Simulation summary

Crystal & Symmetry & System & experiment & Method & Remark & Atomic volume [A^3/atom] \\
\hline
PtLi2Cu4 & I4/mmm & - & - & DFT-PBEsol & - & 13.4 \\
silver cadmium gallium sulfide AgCd2GaS4 & I-42m, No. 121 & - & AgCd2GaS4 (Pmn21): volume 23.30 Å³/atom (293 K, diffraction) & vdW-DF3-opt2 & - & 23.3 \\
Ti2CuAl3 intermetallic & R-3m, No. 166 & - & - & DFT-HSE06 & - & 15.2 \\
SrCaCdS3 & C2/c & - & - & MACE-MPA-0+D3(BJ) (machine-learned potential) & - & 23.1 \\
TaZrWMo & F-43m & - & - & TM & - & 17.5 \\
LaRuAsO & P4/nmm & - & - & DFT-PBEsol & - & 17.6 \\
As2 Bi4 Ga1 In5 & C2, No. 5 & - & - & DFT-PBEsol & - & 33.3 \\
As4 Ga3 In3 P2 & P3m1, No. 156 & - & - & r2SCAN+D3(BJ)-ATM+SOC & - & 24.4 \\
Se3 Sn2 Te1 Zn2 & C2, No. 5 & - & - & vdW-DF & doubtful: it relaxed to a cell whose proportions differ from the given one's by over 8% & 31.2 \\
Hf2MoPt intermetallic & P4/mmm, No. 123 & - & - & rev-vdW-DF2 & - & 18.0 \\
Y2C electride & R-3m, No. 166 & (0001)-plane biaxial strain: +1.6% & unstrained Y2C (R-3m): volume 22.71 Å³/atom (diffraction) & DFT-HSE06 & - & 23.6 \\
Bi2 Br1 Se4 Tm1 & P4/mmm, No. 123 & - & - & MACE-MPA-0 (machine-learned potential) & - & 29.2 \\
Y3LuAl4 intermetallic & Im-3m, No. 229 & - & - & DFT-PBEsol & - & 22.2 \\
ordered Ge0.125Si0.875 & P3m1, No. 156 & (10-10)-plane biaxial strain: -0.5% & - & Tersoff (force field) & - & 20.2 \\
Lu2HfO5 & C2/c & - & - & SevenNet-0 (machine-learned potential) & - & 13.7 \\
NaLiH2Se2 & P1 & - & - & DFT-r2SCAN & - & 21.0 \\
ruthenium palladium silicide Ru4PdSi5 & P4/mmm, No. 123 & - & - & PET-MAD-S 1.6 (machine-learned potential) & - & 12.7 \\
Pt2Mo-type VNi2 & Immm, No. 71 & (010)-plane biaxial strain: +0.8% & unstrained VNi2 (Immm): volume 11.57 Å³/atom (diffraction) & DFT-PBEsol & - & 11.0 \\
scandium titanium nitride ScTiN2 & R-3m, No. 166 & - & - & DFT-HSE06 & - & 10.2 \\
SnGeO2 & P4/nmm & -1% uniaxial strain along [100] & - & rVV10 & - & 16.8 \\
CaYSbS & R3m & - & - & DFT-r2SCAN & - & 27.0 \\
copper yttrium sulfide CuY2S3 & P-3m1, No. 164 & - & - & SevenNet-l3i5 (machine-learned potential) & - & 19.8 \\
Mg3PCl3 & Pm & - & - & DFT-r2SCAN & - & 27.3 \\
CaTaIr & P4/nmm & - & - & DFT-r2SCAN & - & 23.4 \\
scandium iron oxide Sc3FeO & Pm-3m, No. 221 & - & - & r2SCAN+rVV10 & - & 16.3 \\
gold silver fluoride AuAgF6 & R-3, No. 148 & - & - & DFT-PBEsol & doubtful: two programs disagree under PBEsol & 16.8 \\
Mo3Se2Te4 & P3m1 & - & - & DFT (LDA) & - & 23.3 \\
BaMg2Pt intermetallic & R3m, No. 160 & - & - & DFT-r2SCAN & - & 28.4 \\
Hg1 Mg5 Se4 Te2 & P3m1, No. 156 & - & - & SevenNet-0 (machine-learned potential) & - & 29.9 \\
C1 Ge6 Si1 & P3m1, No. 156 & (0001)-plane biaxial strain: -1.5% & - & HISS & - & 18.8 \\
C1 Ge3 Si4 & P-43m, No. 215 & - & - & TM & - & 17.7 \\
strontium indium nitride SrInN & P4/nmm, No. 129 & - & - & DFT-HSE06 & - & 20.8 \\